Simulation summary

r2SCAN+D3(BJ) predicts that CdZn₂SeTe₂ [P3m1] has a theoretical smallest direct gap of 0.631 eV.
PBEsol0 predicts that In3Al2P2Sb3 [R3m] (+3% biaxial strain in the (0001) plane, other dimensions held) has a theoretical smallest direct gap of 0.851 eV, an energy relative to the unstrained cell of 22.20 meV/atom and a mean in-plane stress, positive in tension of 3.947 GPa.
vdW-DF-cx gives Ba₃NBi [P6₃/mmc] (on the lattice of Ba3NSb) a theoretical smallest direct gap of 0.810 eV.
In the lab, AgGaSe2 (I-42d) shows a band gap of 1.8 eV (chalcopyrite, 298 K). r2SCAN0 gives chalcopyrite AgGaSe₂ a theoretical smallest direct gap of 2.299 eV.
DFT-HSE06 predicts that ordered Mg₀.₅Cd₀.₅Se [P-4m2] (on the lattice of MgCdS2) has a theoretical smallest direct gap of 2.951 eV.
In experiments on unstrained CuGaS2 (chalcopyrite, I-42d), the band gap is 2.4 eV. WC gives CuAu-ordered CuGaS₂ [P-4m2] (on the lattice of CuAlS2) a theoretical smallest direct gap of 0.510 eV.
DFT-PBEsol gives LiAsF₆ [R-3] a theoretical smallest direct gap of 5.018 eV.
GW (G0W0 from r2SCAN) predicts that Sr2CaPbTe4 [P2/m] (+1.5% uniaxial strain along [001]) has a theoretical smallest direct gap of 3.077 eV.
DFT-HSE06 gives CsLiCdSe2 [I-4m2] a theoretical smallest direct gap of 2.638 eV.
DFT-r2SCAN predicts that Ca₂BiBr [R-3m] (on the lattice of Ca2BiI) has a theoretical smallest direct gap of 1.065 eV.
WC predicts that SrAgP [P6₃/mmc] (remark: doubtful: the gap is so narrow that the bands may be crossed or inverted) has a theoretical smallest direct gap of 0.052 eV.
GW (G0W0 from r2SCAN) gives CaCd₂ZnSe₄ [R3m] (at 2 GPa) a theoretical smallest direct gap of 2.010 eV.
DD-RSH-CAM predicts that GaAl₅N₆ [P3m1] (-3% uniaxial strain along [0001]) has a theoretical smallest direct gap of 5.575 eV.
Experimentally, unstrained MgTe (F-43m) has a band gap of 3.5 eV (quoted in the Experimental column of Table 1). DFT (LDA) predicts that zincblende MgTe (-3.6% uniaxial strain along [001]) has a theoretical smallest direct gap of 2.330 eV.
r2SCAN+rVV10 predicts that ordered Zn₀.₄Mg₀.₆Te [I-4m2] has a theoretical smallest direct gap of 2.193 eV.
DFT-HSE06 gives MgGa2SiN4 [I-42m] a theoretical smallest direct gap of 4.375 eV.